Experiment gives Au (Fm-3m) a volume of 16.88 Å³/atom (293 K, diffraction). PBEsol gives gold (space group Im$\bar{3}$m) an atomic volume of 17.1 Å³ per atom. MACE-MPA-0 (machine-learned potential) predicts that Hg$_4$Zn$_4$Se$_3$S$_5$ (space group P1) has an atomic volume of 24.7 Å³ per atom. Experimentally, unstrained Ni3Al (Cu3Au type, Pm-3m) has a band gap of 0 eV (a metal, no gap). HSE06 predicts that gamma′-trinickel aluminide (space group Pm$\bar{3}$m) ((001) in-plane biaxial strain of +1.6%) has a calculated electronic band gap of 0.00 eV. BEEF-vdW gives Mo$_2$RuNi (space group P4/mmm) a calculated electronic band gap of 0.00 eV. vdW-DF2 predicts that TiVTa$_2$C$_4$ (space group P2/m) has an atomic volume of 11.0 Å³ per atom. r²SCAN predicts that La$_6$SbPSe$_4$ (space group C2/m) has an atomic volume of 29.5 Å³ per atom. r²SCAN predicts that Bi$_4$S$_5$Te (space group C2/m) has an E$_{form}$ of -0.31 eV atom⁻¹. MACE-MPA-0 (machine-learned potential) predicts that Zn$_2$PbO$_4$ (space group Cmmm) (remark: without LO-TO splitting) has a highest-frequency Γ mode without LO–TO splitting of 548 cm^-1. LDA predicts that Mg5Se2Te3 (space group I-4m2) has an atomic volume of 30.0 Å³ per atom. r²SCAN predicts that Zn2GaAl (space group C2/m) has a DOS near E$_F$ (about ±0.2 eV) of 0.287 states/eV per atom and a Fermi velocity averaged over the Fermi surface of 14.23 10⁵ m/s. r2SCAN+D3(BJ) gives Sn$_2$S$_3$Se (space group P3m1) (remark: doubtful: it relaxed to a cell whose proportions differ from the given one's by over 8%) an E$_{form}$ of -0.23 eV atom⁻¹. r²SCAN predicts that KSrRhH$_6$ (space group F$\bar{4}$3m) has a lowest optical phonon frequency at Γ (imaginary shown as negative) of 120.6 cm^-1, a mean high-frequency relative permittivity of 3.393, a long-wavelength refractive index n$_∞$ averaged over polarisation directions of 1.842 and a refractive index difference n$_e$ − n$_o$ of 0.000. PBEsol gives TiWC2 (space group R3m) a calculated electronic band gap of 0.00 eV. HSE06 predicts that CoTe$_5$ (space group P2/m) (remark: doubtful: it relaxed to a cell whose proportions differ from the given one's by over 8%) has an atomic volume of 30.0 Å³ per atom. HISS gives RhInO$_4$ (space group P2$_1$/c) an atomic volume of 11.3 Å³ per atom. HSE06 gives TiNi$_3$Li$_2$ (space group P4/mmm) a calculated electronic band gap of 0.00 eV.